DFT results

| compound | symmetry | theory | volume [Å³/atom] | lab value |
|---|---|---|---|---|
| tetragonal Pd5Ir3 | P4/mmm | r2SCAN meta-GGA | 15 | - |
| zinc-blende HgSe | F-43m | GGA-PBEsol | 29 | volume 28.07 Å³/atom (diffraction) |